Crystal; Symmetry; Case; Method; Remark; Result; experimental value
ZrCu2F8; I422; (1 0 1) slab, film 4.7 angstroms in thickness; HISS; -; calculated band gap 5.93 eV; -
AlGaCu; P4/nmm; point defect v_{Ga}⁰, 24 atoms per supercell, pure elements as reference; PBEsol+D3(BJ); doubtful: it includes the strain energy of another functional's geometry; formation energy 2.09 eV; -
InAlFe3Si3; P-1; -; HSE06; -; "volumetric mass density 6.494 g cm⁻³; ⟨d_NN⟩ 2.303 Å; length of lattice vector a 4.566 Å; b-axis length 6.412 Å; c 7.623 Å; mean bond length at the Al site for 13-fold coordination 2.719 Å"; -
ScInCrWO8; P3m1; -; vdW-DF-cx; doubtful: it includes the strain energy of another functional's geometry; alloy formation enthalpy from the P-3m1 parent compounds ScInW2O8 and ScInCr2O8 8.913 meV atom⁻¹; -
MoTaS3Se; P-3m1; -; r²SCAN+SOC; -; DOS near E_F (about ±0.4 eV) 0.305 states/eV per atom; -
rocksalt ZrN; -; point defect Rh_{Zr}, on 1 of 16 sublattice sites; r2SCAN; doubtful; energy of substitution 4.38 eV; -
BaTa2O6; C2/m; (110) surface, 14.3 Å film; LDA; -; E_vac − E_VBM 6.69 eV; -
Ga2Al2P3As; P3m1; (11-20) surface, 5.8 Å film; PBEsol; -; specific surface energy 0.84 J m-2; -
chalcopyrite SnZnP2; I-42d; point defect Se_{Sn}, on 1 of 10 sublattice sites; r2SCAN; -; "length of lattice vector a 5.652 Å; c 11.33 Å; average distance from the impurity site to the 4 nearest atoms 2.556 Å; volume change per atom 0.044 %"; -
Mo3VNb; Cmcm; (1 1 0) slab, film 8.5 angstroms in thickness; SG4; -; DOS near E_F (about ±0.2 eV) 0.802 states/eV per atom; -
CoGaSn; F-43m; Pb substituting for Ga, 1 in 8; revTPSS; -; DOS near E_F (about ±0.4 eV) 0.705 states/eV per atom; -
Ag2Au2Mg3; R-3m; (0001) slab, film 6.7 angstroms in thickness; LDA; -; DOS near E_F (about ±0.2 eV) 0.321 states/eV per atom; -
ZnSn2O3; Pmn2_1; -; PBEsol; -; "strong-absorption edge at α = 10 × 10⁴ cm⁻¹ 1.427 eV; 589 nm reflectivity 29.02 %; refractive index at a wavelength of 589 nm 2.862; k (589 nm) 1.102; refractive index at a wavelength of 193 nm 1.685; k (193 nm) 1.070"; -
RbMgBO3; P213; -; HSE06; -; "calculated largest energy gap near the Fermi level 6.147 eV; calculated occupied-unoccupied gap 6.147 eV"; -
Chevrel-phase Mo6NpSe8; -; -; N12; -; "DOS near E_F (about ±0.4 eV) 1.030 states/eV per atom; near-E_F spin polarization 8.43 %; largest atomic spin magnetic moment 0.508 μB"; -
Ge3C2; Imm2; -; SevenNet-l3i5 (machine-learned potential); -; mean atomic volume 14.0 Å^3/atom; -
Ni2PtCo2; -; (001) film, thickness ≈ 8 Å, indexed as {110} in the underlying tetragonal cell, Mn substituted for the outermost Co; r2SCAN; -; magnetic moment per atom 1.59 Bohr magnetons per atom; -
Bi2YbO4Br; P4/mmm; -; r2SCAN; -; "length of lattice vector a 3.875 Å; c 9.184 Å"; a = 3.849, c = 9.13 Å (diffraction)
Ca4Ir4RuAu3; P2/m; -; PET-OMat-S (machine-learned potential); -; bulk modulus B 118 GPa; -
Al3Cu3Ni2; P-62m; point defect In_{Al}, on 1 of 9 sublattice sites; AM05; -; DOS near E_F (about ±0.4 eV) 0.297 states/eV per atom; -
TlRb2Br3; Immm; (0 1 0) slab, film 10.1 angstroms in thickness; TM; -; calculated band gap 3.88 eV; -
GaIn3N2As2; Cm; (0 1 0) slab, film 3.8 angstroms in thickness; PBEsol; -; E_vac − E_VBM 5.34 eV; -
SnSr2O4; Fddd; -; PBEsol; -; bulk modulus B 77 GPa; SnSr2O4 (I4/mmm): bulk modulus 122 GPa (powder, synchrotron XRD in a diamond anvil cell)
NbTaNaKO6; Pmmm; -; SevenNet-0 (machine-learned potential); -; mean atomic volume 13.0 Å^3/atom; -
Al6Ge5; R-3c; Si substituting for Al, 1 in 24; PBEsol+D3(BJ); doubtful: it includes the strain energy of another functional's geometry; energy of substitution 0.77 eV; -
In4Se3S; R3m; -; r²SCAN+D3(BJ); -; "length of lattice vector a 3.985 Å; c 50.13 Å"; -
Si3As4; P-43m; point defect v_{As}⁰, in the arsenic-rich limit, using a cell of 28 atoms; PET-MAD-S 1.6+D3(BJ) (machine-learned potential); -; formation energy 2.48 eV; -
Zr5NO2; -; (110) film, thickness: approx. 10 Å, indexing: ordered cell, substitution: C for outermost O; PBEsol; -; calculated band gap 0.00 eV; -
MgPb4Se5; C2/m; (110) surface, 12.0 Å film; HSEsol; -; calculated minimum direct band gap 1.770 eV; -
Pt6Ni5P; Immm; (001) surface, 5.7 Å film; HSE12s; doubtful: the run may have ended in a false, metastable or unconverged electronic or spin state; "DOS near E_F (about ±0.2 eV) 0.450 states/eV per atom; near-E_F spin polarization -26.49 %; largest atomic spin magnetic moment 1.736 μB"; -
Al2AgTi; P4mm; (1 1 0) slab, film 6.3 angstroms in thickness; r2SCAN; -; "⟨d_NN⟩ 2.707 Å; film thickness (nucleus to nucleus) 4.494 Å; minimum distance between any two atoms 2.680 Å"; -
AuPdZr4; P4/mmm; (1 1 0) slab, film 7.0 angstroms in thickness; r²SCAN+D3(BJ)-ATM; -; calculated band gap 0.00 eV; -